[SCAN] Ta2O5 (Pbam), neutral O vacancy (site 3 of 3), 28-atom cell: calculated maximum gap around the Fermi energy = 2.152 eV, calculated HOMO-LUMO energy gap ΔE_HL = 1.364 eV; vs measured: Ta2O5 (phase not stated): band gap = 4.0 eV (n-type)
[HSEsol] ordered Mg0.5Cd0.5Te (P3m1), As-on-Te substitution (As_{Te}) (next to 3 Cd and 1 Mg), 1 in 18 (remark: doubtful: the run may have ended in a false, metastable or unconverged electronic or spin state): calculated maximum gap around the Fermi energy = 1.744 eV, calculated HOMO-LUMO energy gap ΔE_HL = 0.000 eV, largest on-site spin moment = 0.146 Bohr magnetons
[DFT-LDA] ordered MgGe0.5Si0.5N2 (I-4), neutral Si vacancy (V_{Si}), 40-atom cell: calculated maximum gap around the Fermi energy = 2.438 eV, calculated HOMO-LUMO energy gap ΔE_HL = 0.036 eV
[DFT (r2SCAN)] ordered ZnS0.5Se0.5 (P3m1), P-on-S substitution (P_{S}) (site 2 of 2), 12.5% P: calculated maximum gap around the Fermi energy = 2.253 eV, calculated HOMO-LUMO energy gap ΔE_HL = 0.000 eV
[hybrid DFT (HSE06)] Al5As6Ga (Pmm2): calculated maximum gap around the Fermi energy = 2.113 eV, calculated HOMO-LUMO energy gap ΔE_HL = 2.113 eV
[HSE06+D3(BJ)-ATM] ZrGeO4 (zirconium orthogermanate) (F222), P-on-O substitution (P_{O}) (5-fold site), under +1.5% of biaxial strain in the (110) plane (on the ordered crystal's own axes), 5% P: calculated maximum gap around the Fermi energy = 1.496 eV, calculated HOMO-LUMO energy gap ΔE_HL = 1.441 eV, net spin magnetisation per cell = 1 Bohr magnetons, largest on-site spin moment = 0.104 Bohr magnetons
[LAK] ordered Sn0.125Si0.875C (Cm): calculated maximum gap around the Fermi energy = 2.376 eV, calculated HOMO-LUMO energy gap ΔE_HL = 2.376 eV
[DFT (r2SCAN)] 2H-carborundum (P63mc), N-on-C substitution (N_{C}), 1 in 18: calculated maximum gap around the Fermi energy = 2.770 eV, calculated HOMO-LUMO energy gap ΔE_HL = 0.000 eV; vs measured: undoped SiC (2H, P63mc): band gap = 3.2 eV
[r2SCAN+D4] Mg2SiO4 (dimagnesium silicate) (P-3m1), N-on-O substitution (N_{O}) (site 1 of 2), 1 in 24: calculated maximum gap around the Fermi energy = 4.641 eV, calculated HOMO-LUMO energy gap ΔE_HL = 0.000 eV; vs measured: undoped Mg2SiO4 (Pnma): optical gap = 8.4 eV (optical absorption and reflectivity)
[DFT (PBE)] NaNbO3 (R3c), Zn substituting for Na, 25% Zn: calculated maximum gap around the Fermi energy = 2.494 eV, calculated HOMO-LUMO energy gap ΔE_HL = 0.000 eV; vs measured: undoped NaNbO3 (Pbcm): band gap = 3.4 eV (approximate typical value)
[PBE0] CrSiTe3 (chromium silicon tritelluride) (R-3): calculated maximum gap around the Fermi energy = 1.483 eV, calculated HOMO-LUMO energy gap ΔE_HL = 1.483 eV, largest on-site spin moment = 3.421 Bohr magnetons; vs measured: band gap = 0.4 eV (layered rhombohedral R-3, single crystal, 300 K, UV-visible absorption), ordered moment = 2.86 μB (layered rhombohedral, single crystal, for Cr, 2 K, dc magnetization)
[PBE+D3(BJ)] ordered WS1.5Se0.5 (P3m1), Ta-on-W substitution (Ta_{W}) (next to 3 S and 3 Se), 1 in 8: calculated maximum gap around the Fermi energy = 0.575 eV, calculated HOMO-LUMO energy gap ΔE_HL = 0.000 eV